Computed values

When Ru2WSi (P4/mmm, No. 123) is calculated with r2SCAN, the c13 is 233.6 GPa, the c33 is 458.6 GPa, the c44 is 166.0 GPa, the VRH Poisson's ratio is 0.286, the longitudinal sound velocity vl (polycrystalline) is 6.392 km s⁻¹ and the speed of sound (shear waves, polycrystal) is 3.498 km s⁻¹.
When AlInBa2O5 (Imma, No. 74) is calculated with r2SCAN, the effective mass of electrons is 0.31 m0.
When AgRhHf4 (P4/mmm, No. 123) is calculated with LDA, the mean density of states in a window of roughly ±0.4 eV centred on EF is 0.580 states/eV per atom.
We ran LDA on Au2MgSc (P4/mmm, No. 123) and found that its mean density of states in a window of roughly ±0.2 eV centred on EF is 0.491 states/eV per atom.
We ran LDA on Sb2Al2PAs3 (R3m, No. 160) and found that its E_form is -0.01 eV per atom.
We ran PBEsol on AlOs3 (Fm-3m, No. 225) and found that its mean density of states in a window of roughly ±0.2 eV centred on EF is 1.050 states/eV per atom and its Fermi-surface average of vF is 2.587 10⁵ m/s.
We ran MACE-MPA-0 (machine-learned potential) on InTlAg2I4 (P2/m, No. 10) (remark: without LO-TO splitting) and found that its top zone-centre optical mode is 91 cm⁻¹.
When ZrTaS3Te (P3m1, No. 156) (on the lattice of TaMoS3Te) is calculated with rVV10, the wavenumber of the lowest-lying optical phonon at the Brillouin zone centre (negative if imaginary) is 23.19 cm⁻¹.
In experiments on unstrained AgPt3 (Pm-3m), the volume is 14.83 Å³/atom (diffraction). When L1₂-ordered AgPt3 (+0.8% biaxial strain in the (001) plane) is calculated with PBEsol, the volume per atom is 15.4 Å3/atom.
We ran PBEsol on Sn3HfZn4O12 (P-1, No. 2) and found that its θD from elastic constants is 500.8 K.
We ran PBEsol on CuLuO2 (R-3m, No. 166) and found that its εs is 11.3.
When MgTl2F4 (I4/mmm, No. 139) is calculated with PET-MAD-S 1.6 (machine-learned potential) (remark: without LO-TO splitting), the top zone-centre optical mode is 452 cm⁻¹.
We ran HSE06 on wolframite-type MoNiO4 (P2/c, No. 13) (-2.4% uniaxial strain along [100]) (remark: not the ground state) and found that its maximum first-shell O–neighbour separation r_max is 2.153 Å and its average transverse strain is 0.745 %.
When SiGe7 (P-4m2) is calculated with MACE-MPA-0 (machine-learned potential), the E_form is 0.01 eV per atom.
We ran r2SCAN on WCaSrBaO6 (F-43m, No. 216) and found that its volume per atom is 14.6 Å3/atom.
We ran HSE06 on TeSO6 (R-3, No. 148) (on the lattice of TeSeO6) and found that its computed energy gap is 2.23 eV.